{"compound": "RbBiF4 (rubidium bismuth fluoride)", "space_group": "P4/mmm", "method": "r²SCAN", "mean atomic volume [Å³ per atom]": 17.5}
{"compound": "Zr2CoIrBi2", "space_group": "I-42d", "method": "r2SCAN+rVV10", "mean atomic volume [Å³ per atom]": 20.9}
{"compound": "Rb3NbTe4 (rubidium niobium telluride)", "space_group": "P-421c", "method": "r2SCAN+rVV10", "mean atomic volume [Å³ per atom]": 42.1}
{"compound": "NdCuOTe", "space_group": "P4/nmm", "method": "GGA-PBE", "mean atomic volume [Å³ per atom]": 20.2}
{"compound": "BaGeSiF", "space_group": "P4/nmm", "method": "r2SCAN+rVV10", "mean atomic volume [Å³ per atom]": 21.4}
{"compound": "zirconium triselenide", "space_group": "P21/m", "method": "r2SCAN+rVV10", "mean atomic volume [Å³ per atom]": 24.1, "expt.": "volume 23.89 Å³/atom (diffraction)"}
{"compound": "Y3Cu2Si4", "space_group": "P-62m", "method": "r²SCAN", "mean atomic volume [Å³ per atom]": 18.7}
{"compound": "Bi2PoTe2", "space_group": "R-3m", "method": "r2SCAN+rVV10", "mean atomic volume [Å³ per atom]": 35.8}
{"compound": "NaCa3SnSb (sodium calcium tin antimonide)", "space_group": "Pmn21", "method": "r²SCAN", "mean atomic volume [Å³ per atom]": 30.7}
{"compound": "CaZrS2 (calcium zirconium sulfide)", "space_group": "R-3m", "method": "r²SCAN", "mean atomic volume [Å³ per atom]": 19.8}
{"compound": "intermetallic MgIrAl2", "space_group": "Cmcm", "method": "GGA-PBEsol", "mean atomic volume [Å³ per atom]": 16.8}
{"compound": "intermetallic LiAuGa", "space_group": "P63/mmc", "method": "r²SCAN", "mean atomic volume [Å³ per atom]": 16.1}
{"compound": "ZrVO3(PO4)", "space_group": "P-3", "method": "GGA-PBEsol", "mean atomic volume [Å³ per atom]": 17.6}
{"compound": "intermetallic Na2SrPb", "space_group": "P63/mmc", "method": "r²SCAN", "mean atomic volume [Å³ per atom]": 35.7}
{"compound": "ZnAl2Se4", "space_group": "I-4", "method": "r²SCAN", "mean atomic volume [Å³ per atom]": 24.2, "expt.": "volume 23.58 Å³/atom (diffraction)"}
{"compound": "intermetallic Cs3CdIn8", "space_group": "I-4m2", "method": "r2SCAN+rVV10", "mean atomic volume [Å³ per atom]": 34.3}
{"compound": "Cs2Au", "space_group": "I4/mmm", "method": "r2SCAN+rVV10", "mean atomic volume [Å³ per atom]": 56.3}
{"compound": "FePSe", "space_group": "P21212", "method": "r²SCAN", "mean atomic volume [Å³ per atom]": 14.5}
{"compound": "LuZn", "space_group": "Pm-3m", "method": "LDA", "mean atomic volume [Å³ per atom]": 19.3, "expt.": "volume 21.27 Å³/atom (diffraction)"}
{"compound": "BaSbI", "space_group": "P4/nmm", "method": "r2SCAN+rVV10", "mean atomic volume [Å³ per atom]": 37.0}
{"compound": "cubic Laves phase ScAl2", "method": "r²SCAN", "mean atomic volume [Å³ per atom]": 18.0}
{"compound": "Ag5AsS4Cl2", "space_group": "Amm2", "method": "r2SCAN+rVV10", "mean atomic volume [Å³ per atom]": 21.6}
{"compound": "kawazulite (Bi2Te2Se)", "method": "rVV10", "mean atomic volume [Å³ per atom]": 34.5}
{"compound": "intermetallic Li5Sc3", "space_group": "P4/mmm", "method": "r²SCAN", "mean atomic volume [Å³ per atom]": 22.3}
{"compound": "Na5HfNb3O12 (sodium hafnium niobium oxide)", "space_group": "P3", "method": "r²SCAN", "mean atomic volume [Å³ per atom]": 12.4}
{"compound": "CsCuC4O4", "space_group": "Cm", "method": "r²SCAN", "mean atomic volume [Å³ per atom]": 17.5}
{"compound": "YRhBi", "space_group": "F-43m", "method": "r²SCAN", "mean atomic volume [Å³ per atom]": 24.3}
{"compound": "silicon dichloride", "space_group": "P21/m", "method": "r2SCAN+rVV10", "mean atomic volume [Å³ per atom]": 28.2, "expt.": "SiCl2 (C2/c): volume 30.35 Å³/atom (293 K, diffraction)"}
{"compound": "LaYO2Te", "space_group": "P4/nmm", "method": "r²SCAN", "mean atomic volume [Å³ per atom]": 20.8}
{"compound": "ZnPd2AuO6 (zinc palladium gold oxide)", "space_group": "Cmmm", "method": "r²SCAN", "mean atomic volume [Å³ per atom]": 11.4}
{"compound": "Zr2NbTc3", "space_group": "P-3m1", "method": "r2SCAN+rVV10", "mean atomic volume [Å³ per atom]": 16.9}
{"compound": "Mg2CdAs2 (magnesium cadmium arsenide)", "space_group": "P-3m1", "method": "r2SCAN+rVV10", "mean atomic volume [Å³ per atom]": 21.8}